Simulation summary

Within GGA-PBEsol, PtPd2Fe [No. 47] is found to have a DOS near EF (about ±0.2 eV) of 0.974 states/eV per atom, a Fermi velocity averaged over the Fermi surface of 3.184 10⁵ m/s, a spin polarization ratio near the Fermi energy of -31.23 % and a maximum spin magnetic moment on a single atom of 3.107 μ_B.

Within GGA-PBEsol, MoW2O9 [No. 65] (+1.5% shear strain between [001] and [010]) (remark: doubtful: the gap is so narrow that the bands may be inverted) is found to have an electron effective mass m* of 0.22 m₀.

ordered W0.5Mo0.5O3 [No. 4] (-1.5% uniaxial strain along [010]) was studied in GGA-PBE, where its strain energy equals 0.263 meV atom⁻¹ and its applied uniaxial stress (σ > 0 for tension) equals 0.173 GPa.

In the lab, unstrained CdSO4 (Pmn21) shows a volume of 12.12 Å³/atom (diffraction). Within GGA-PBE, α-cadmium sulfate (-4.5% uniaxial strain along [001]) is found to have a volume per atom of 12.7 Å³/atom.

GaLaGe [No. 109] was studied in GGA-PBEsol, where its volume per atom equals 22.5 Å³/atom.

Within GGA-PBEsol, Bi3Au [No. 225] is found to have a formation energy from the elements of 0.16 eV atom⁻¹.

Within GGA-PBE, a sheet of TeMoO6 (remark: doubtful) is found to have a DOS near EF (about ±0.2 eV) of 0.217 states/eV per atom.

yttrium orthoaluminate [No. 167] was studied in LAK, where its electron effective mass m* equals 1.03 m₀.

Li3In [Fm-3m] was studied in WC, where its DOS near EF (about ±0.2 eV) equals 0.392 states/eV per atom and its Fermi velocity averaged over the Fermi surface equals 8.536 10⁵ m/s.

Within GGA-PBE, V2PtNiSi4 [Pm] is found to have a volume per atom of 13.9 Å³/atom.

Within r²SCAN, ordered NbAs0.25P0.75 [No. 5] (+1.5% biaxial strain in the (010) plane) is found to have a calculated energy band gap of 0.00 eV.

Hg6S5Se [No. 156] was studied in GGA-PBEsol, where its volume per atom equals 26.1 Å³/atom.